Crystal, Symmetry, System, Method, Remark, Result, measured
orthorhombic TiMnAgS4, Imma, "lead substituting for silver (Pb_Ag), 1 in every 4 substituted", DFT-r2SCAN, doubtful: it includes the strain energy of another functional's geometry, substitution energy -0.10 eV, -
triclinic Sn6Rh6SbS5, P1, far configuration, DFT-r2SCAN, -, lattice parameter a 8.912 Å; b-axis lattice constant 8.909 Å; lattice constant c 9.458 Å; shortest Sb–Sb distance 5.643 Å, -
(11-20)-oriented hexagonal BiIn surface, P-6m2, 12.0 Å thin film, DFT-PBEsol, -, electronic DOS in a window of about ±0.2 eV centered on the Fermi energy 0.639 states/eV per atom, -
2H-SnS2, P-3m1, "sheet, 1 layer", PBEsol+D3(BJ), -, average electron effective mass 0.37 mₑ, -
orthorhombic B3P2As, Pmm2, "beryllium substituting for boron (Be_B) (site 2 of 4), 1 in every 12 substituted", v2-sregTM, -, calculated largest spacing between adjacent energy levels near the Fermi level 0.991 eV; calculated energy of the lowest unoccupied state relative to the highest occupied state 0.000 eV, -
monoclinic Cd2IrSr2, C2/m, -, TM, -, calculated E_gap 0.00 eV, -
monoclinic NiHf4Ge4, C2/m, "zirconium substituting for hafnium (Zr_Hf) (14-fold site), 1 in every 12 substituted", SG4, -, electronic DOS in a window of about ±0.4 eV centered on the Fermi energy 0.452 states/eV per atom, -
(110)-oriented tetragonal AlAu4Y5 surface, P4/mmm, 7.5 Å thin film, DFT-PBEsol, -, surface energy γ 1.15 J/m2, -
(001)-oriented tetragonal Sn6Ru4Sc surface, I-42m, 9.8 Å thin film, DFT-HSE06, doubtful: it includes the strain energy of another functional's geometry, surface energy γ 1.64 J/m2, -
cubic SnZrBa2O6, Fm-3m, "neutral interstitial lithium (Li_i), 40-site supercell", SCAN, -, calculated largest spacing between adjacent energy levels near the Fermi level 4.553 eV; calculated energy of the lowest unoccupied state relative to the highest occupied state 0.000 eV, "undoped BaZr0.5Sn0.5O3 (alloy, Pm-3m): band gap 4.2 eV (UV-vis diffuse reflectance at room temperature)"
B20 RuSi, -, -, BLYP, -, calculated largest spacing between adjacent energy levels near the Fermi level 0.213 eV; calculated energy of the lowest unoccupied state relative to the highest occupied state 0.213 eV, band gap 0.26 eV (electrical transport)
Ba3Sc2TaO9, P-3m1, "neutral Sc vacancy, 30-atom cell, from the pure elements", DFT-r2SCAN, -, E_form 15.63 eV, -
SrMgAu2Ga2, P-3m1, "(10-10) surface, 15.4 Å film", r2SCAN+SOC, -, WF 4.35 eV, -
tetragonal PdTa, P4/nmm, "tungsten substituting for palladium (W_Pd), 25% W doping", r2SCAN+SOC, -, electronic DOS in a window of about ±0.4 eV centered on the Fermi energy 0.689 states/eV per atom, -
SnBa3Cl2, -, "thin film exposing the (010) face, approximately 10 Å thick, indexed in the ordered unit cell, with Sr on the outermost Ba sites", DFT-PBEsol, -, WF 2.68 eV, -
LuCl2Br, C2/m, -, r2SCAN+D3(BJ), -, mean bond length at the Lu site for 6-fold coordination 2.640 Å, -
FePt6Cu, P4/mmm, -, DFT-r2SCAN, -, electronic DOS in a window of about ±0.4 eV centered on the Fermi energy 0.767 states/eV per atom; spin polarization near EF -5.52 %; maximum atom-resolved spin moment 3.570 Bohr magnetons, -
NiPtO3, R-3, "(11-20) surface, 10.3 Å film", DFT-r2SCAN, "not the ground state; doubtful: the run may have ended in a false, metastable or unconverged electronic or spin state", total magnetic moment per atom 0.40 μB per atom, -
(11-20)-oriented rhombohedral GaHf2N surface, R3m, 9.5 Å thin film, DFT-PBEsol, -, surface energy γ 2.13 J/m2, -
hexagonal Ag3Cu, P63/mmc, -, SevenNet-0 (machine-learned potential), -, E_f 0.07 eV atom⁻¹, -
orthorhombic PtIrSi4, Fddd, -, DFT-r2SCAN, -, electronic DOS in a window of about ±0.4 eV centered on the Fermi energy 0.195 states/eV per atom, -
MoAs, P3m1, -, DFT-r2SCAN, -, lattice parameter a 3.349 Å; lattice constant c 3.324 Å, -
rhombohedral Ta3SrBa3NaO12, R-3m, -, DFT-r2SCAN, doubtful, hole effective mass (harmonic mean over directions) 3.525 mₑ, -
Co2CuAl4, I4/mmm, "(101) surface, 11.0 Å film", DFT-r2SCAN, -, total magnetic moment per atom 0.35 μB per atom, -
triclinic Bi2La8Sb3AsTe2, P-1, -, DFT-PBEsol, -, electronic DOS in a window of about ±0.4 eV centered on the Fermi energy 0.347 states/eV per atom; mixing energy relative to La4BiAs2Te and La4BiSb2Te in the P-1 structure -0.659 meV atom⁻¹, -
tetragonal PbSr3Sb2O, I4mm, -, LAK, doubtful: it includes the strain energy of another functional's geometry, mixing energy relative to Sr4Sb2O and Pb4Sb2O in the I4mm structure -73.20 meV atom⁻¹, -
tetragonal AlPd2LaMg, P4/nmm, -, DFT (LDA), doubtful: it includes the strain energy of another functional's geometry, E_f -0.74 eV atom⁻¹, -
Ac2Cd2AsPO2, Imma, -, DFT-PBEsol, -, average volume per atom 20.9 A^3/atom, -
Pb2ZrTiO6, Cm, "Sb substituting for Zr, 1 in 4", DFT-HSE06, doubtful: it includes the strain energy of another functional's geometry, substitution energy 8.11 eV, -
cubic perovskite FeKF3, -, "barium substituting for potassium (Ba_K), 1 in every 8 substituted", WC, -, electronic DOS in a window of about ±0.4 eV centered on the Fermi energy 0.681 states/eV per atom; spin polarization near EF -99.98 %; total magnetization of the cell 31 Bohr magnetons; maximum atom-resolved spin moment 3.552 Bohr magnetons, -
monoclinic GaCd2AgS2Se2, Cm, "bismuth substituting for selenium (Bi_Se) (next to 3 Cd and 1 Ga), 1 in every 8 substituted", DFT-PBEsol, -, substitution energy 2.15 eV, -
cubic ZnIrBa2O6, Fm-3m, -, DFT-r2SCAN, not the ground state, lattice parameter a 8.096 Å, -